First-principles data

compound & space group & case & observed & theory & remark & result \\
\hline
trigonal WMoSSe$_{3}$ & No. 156 & uniaxially strained by +2% along [11$\bar{2}$0] & - & PBE+D3(BJ) & - & lattice constant a 3.253 Å; lattice constant c 12.54 Å; density 7.834 g/cm³; mean distance to the nearest neighbour 2.486 Å; shortest distance from S to its first shell of neighbours 2.408 Å; longest distance from S to its first shell of neighbours 2.424 Å \\
zinc-blende SiGe & F-43m & -1.5% biaxial strain in the (001) plane & Si0.5Ge0.5 (diamond-type random alloy, Fd-3m): highest zone-centre phonon 490 cm⁻¹ (film, 300 K, Raman scattering) & GFN1-xTB (tight binding) & without LO-TO splitting & top optical phonon 343 cm-1 \\